Crystal; Space group; Case; Functional; Remark; Result; expt.
In5As4Sb; R3m; -; MACE-MPA-0+D3(BJ) (machine-learned potential); -; formation energy -0.14 eV/atom; -
Pb2GeTe3; P3m1; -; DFT-PBE; -; hole effective mass (harmonic mean over directions) 0.918 m₀; -
Cu2TiSnO6; R3; -; MACE-MPA-0 (machine-learned potential); -; formation energy -1.64 eV/atom; -
W6Ag; Fmmm; -; DFT-PBEsol; -; maximum distance from Ag to its first-shell neighbors 3.246 Å; -
As; Pm-3m; -; vdW-DF; -; "DOS near E_F (about ±0.2 eV) 0.483 states/eV per atom; average band velocity magnitude at E_F 15.26 10⁵ m/s"; -
4H-Si; -; -; DFT-PBE; -; "unit cell dimension a 3.858 Å; c 12.67 Å; theoretical density 2.284 g/cc; average nearest-neighbor distance 2.364 Å"; "a = 3.84, c = 12.59 Å (4H, single crystal, X-ray diffraction); Si (diamond type, Fd-3m): density 2.33 g/cm³"
PbSiO3; Pm-3m; +1.6% biaxial strain in the (111) plane; DFT-PBE; -; "unit cell dimension a 3.782 Å; theoretical density 8.701 g/cc; average nearest-neighbor distance 2.044 Å; minimum first-shell distance around Pb 2.656 Å; maximum distance from Pb to its first-shell neighbors 2.692 Å; strain perpendicular to the (111) plane -0.453 %"; unstrained PbSiO3 (phase not stated): density 6.49 g/cm³ (298 K)
MnSe2O6; P21/c; -; DFT-PBEsol; -; net magnetic moment μ 0.33 Bohr magnetons per atom; -
pyrochlore Y2Mn2O7; -; +1% biaxial strain in the (110) plane; DFT-PBEsol; -; calculated E_g 1.07 eV; -
Cu2OSe; P-4m2; -; PET-OMat-S (machine-learned potential); -; volume per atom 15.4 Å3/atom; -
NaPF6; R-3; -; DFT-PBEsol; doubtful; wavenumber of the lowest-lying optical phonon at the Brillouin zone centre (negative if imaginary) 66.14 cm⁻¹; -
Zn5HgSTe5; Cm; -; DFT-PBEsol; -; mean Zn-site bond distance (CN = 4) 2.591 Å; -
ZrGeN2; R-3m; -; MACE-MPA-0 (machine-learned potential); -; elastic stiffness coefficient c44 12.78 GPa; -
SnSi3O8; C2/m; at 3 GPa; PET-OMAD-S (machine-learned potential); -; volume per atom 8.7 Å3/atom; -
griceite (LiF); -; +0.5% biaxial strain in the (001) plane; DFT-PBE; -; low-frequency dielectric constant 11.1; unstrained LiF (Fm-3m): static permittivity 8.9 (table mostly at 300 K)
HgO; P3221; -; MACE-MPA-0+D3(BJ) (machine-learned potential); -; volume per atom 16.8 Å3/atom; HgO (Imm2): volume 16.13 Å³/atom (diffraction)